DFT results

| Crystal | Space group | Case | measured | Theory | Remark | Mean atomic volume [Å3/atom] |
|---|---|---|---|---|---|---|
| barium bismuth niobium oxide Ba₂BiNbO₆ | Amm2 | P = 2.5 GPa | - | PBEsol | doubtful: the k-mesh, or the interpolation on it, may be too coarse | 16.0 |
| intermetallic Ag₅NiSn₂ | Pmm2 | P = 12 GPa | - | vdW-DF2 | - | 18.3 |
| murashkoite (FeP) | - | under biaxial strain of -3% in the (010) plane | unstrained FeP (Pnma): volume = 11.80 Å³/atom (diffraction) | PBE | - | 11.0 |
| InAgOTe | P3m1 | - | - | r2SCAN+D3(BJ)-ATM | - | 22.3 |
| chalcopyrite CuInSe₂ | - | +4.5% strain applied along the [110] axis | unstrained CuInSe2 (I-42d): volume = 24.29 Å³/atom (diffraction) | PET-MAD-S 1.6 (machine-learned potential) | - | 24.9 |
| potassium sodium chloride K₂NaCl₃ | I4/mmm | - | - | PBE+D3(BJ) | - | 27.9 |
| zincblende GaBi | - | P = 4 GPa | - | PET-OMAD-S (machine-learned potential) | - | 29.2 |
| rock-salt InAs | Fm-3m | - | InAs (F-43m): volume = 27.79 Å³/atom (diffraction) | MACE-MPA-0 (machine-learned potential) | - | 23.4 |
| GeSi5N8 | I-4 | -2% biaxial strain in the (110) plane | - | PBEsol | - | 9.6 |
| Zr₂GeSiO₈ | Imm2 | - | - | SevenNet-l3i5 (machine-learned potential) | - | 11.1 |
| titanium niobium nitride TiNbN₂ | P4/mmm | under biaxial strain of -1.5% in the (001) plane | - | PBEsol | - | 9.9 |
| sodium lithium fluoride NaLi₂F₃ | I4/mmm | - | - | PBE | - | 10.2 |
| MoVTe₂Se₂ | P3m1 | under biaxial strain of +0.5% in the (0001) plane | - | rev-vdW-DF2 | - | 22.8 |
| strontium zirconium oxide SrZrO₃ | R3m | - | SrZrO3 (Pnma): volume = 13.79 Å³/atom (diffraction) | PBEsol | - | 14.2 |
| SnGeSi₂O₈ | P321 | 100% unlike-species pairs, P321 ordering | - | PBEsol | - | 18.2 |
| MgZnO2 | R-3m | -1.5% uniaxial strain along [0001] | - | PBE+U+D3(BJ)-ATM | - | 9.6 |